Simulation summary

Within GFN1-xTB (tight binding), AlGa3N4 [P3m1] (remark: without LO-TO splitting) is found to have a highest zone-center phonon of 522 cm⁻¹.

Within PBE, tetragonal Pb6S3Se2Te [No. 123] is found to have a formation energy of -0.5 eV per atom.

Within LDA, CdI2-type nickel dioxide (-0.5% biaxial strain in the (0001) plane) is found to have a volume of 9 Å³ per atom.

Within rSCAN, fluorite-type AuIn2 (-1% biaxial strain in the (001) plane) is found to have a density of states within about 0.2 eV of the Fermi level of 0.322 states/eV per atom and a mean Fermi velocity of 12.14 10⁵ m/s.

Within MACE-MPA-0 (machine-learned potential), orthorhombic BaSrSb [No. 44] is found to have a shear modulus (Hill average) of 15.58 GPa and a Young's modulus (Hill average) of 39.05 GPa.

tetragonal perovskite lead titanium oxide (at 16 GPa) was studied in GLLB-SC, where its hole mass (harmonic mean over directions) equals 0.496 m_e.

tetragonal BaAl2ZrO6 [No. 121] was studied in PBEsol, where its formation energy equals -3.0 eV per atom.

2H-tungsten diselenide (-1% biaxial strain in the (0001) plane) was studied in optB88-vdW, where its lowest optical phonon at the zone centre (negative if imaginary) equals 21.40 cm⁻¹.

TiTaAlC [P-3m1] (+3% biaxial strain in the (0001) plane) was studied in PBEsol, where its density of states within about 0.2 eV of the Fermi level equals 0.313 states/eV per atom, its energy relative to the unstrained cell equals 27.03 meV/atom and its mean in-plane stress, positive in tension equals 10.23 GPa.

Within PBEsol, L12 TiCo3 [Pm-3m] is found to have a volume of 11 Å³ per atom. Experiment gives it a volume of 11.80 Å³/atom (diffraction).

Within GFN1-xTB (tight binding), rhombohedral ordered InP0.6As0.4 [No. 160] is found to have a lowest optical phonon at the zone centre (negative if imaginary) of 23.95 cm⁻¹.

Sn2Ge2SSe7 [Cm] was studied in PET-MAD-S 1.6+D3(BJ) (machine-learned potential), where its shear modulus (Hill average) equals 17.83 GPa and its Young's modulus (Hill average) equals 46.24 GPa.